Within GGA-PBEsol, Nb2Ta2Ti2C3 (space group C2/m) (-1.5% uniaxial strain along [100]) is found to have a cell volume per atom of 13.4 Å³ per atom. Ga2TeS (space group P-3m1) (P-3m1 order with 17% unlike pairs) was studied in rev-vdW-DF2, where its cell volume per atom equals 26.2 Å³ per atom. Within PET-MAD-S 1.6 (machine-learned potential), In4HgPd (space group Imma) is found to have a cell volume per atom of 24.0 Å³ per atom. Within GGA-PBEsol, SnIn4Se8 (space group R3m) (-1.5% uniaxial strain along [1-100]) is found to have a cell volume per atom of 26.8 Å³ per atom. Within HSE, NaBaAgHfS4 (space group P-42c) is found to have a cell volume per atom of 26.0 Å³ per atom. VNi (space group P4/mmm) was studied in GGA-PBEsol, where its cell volume per atom equals 11.4 Å³ per atom. Within GGA-PBEsol, MnInAgTe2 (space group I-4m2) is found to have a cell volume per atom of 26.1 Å³ per atom. Within PET-OMat-S+D3(BJ) (machine-learned potential), C8H12S4 (space group P-1) is found to have a cell volume per atom of 10.6 Å³ per atom. Sb2O3 (antimony(III) oxide) (space group P21/m) was studied in PET-MAD-S 1.6+D3(BJ) (machine-learned potential), where its cell volume per atom equals 17.7 Å³ per atom. In the lab, Sb2O3 (Fd-3m) shows a volume of 17.17 Å³/atom (diffraction). Within BEEF-vdW, Al3Cu2Ru (space group P-3m1) is found to have a cell volume per atom of 13.5 Å³ per atom. AlNi4U (space group F-43m) (+3% biaxial strain in the (001) plane) was studied in BEEF-vdW, where its cell volume per atom equals 14.1 Å³ per atom. Within rev-vdW-DF2, As4S3 (tetraarsenic trisulfide) (space group R-3m) (remark: doubtful: it relaxed to a cell whose proportions differ from the given one's by over 8%) is found to have a cell volume per atom of 20.9 Å³ per atom. In the lab, As4S3 (Pnma) shows a volume of 26.08 Å³/atom (diffraction). Ni8CuAg (space group P4/m) was studied in r²SCAN, where its cell volume per atom equals 11.3 Å³ per atom. V5W4Nb (space group P4/mmm) was studied in r²SCAN, where its cell volume per atom equals 14.7 Å³ per atom. Pd7V (space group Fm-3m) was studied in HISS, where its cell volume per atom equals 15.2 Å³ per atom. Al2LuYO6 (space group P-3m1) (+2% uniaxial strain along [1-100]) was studied in revTPSS, where its cell volume per atom equals 11.5 Å³ per atom.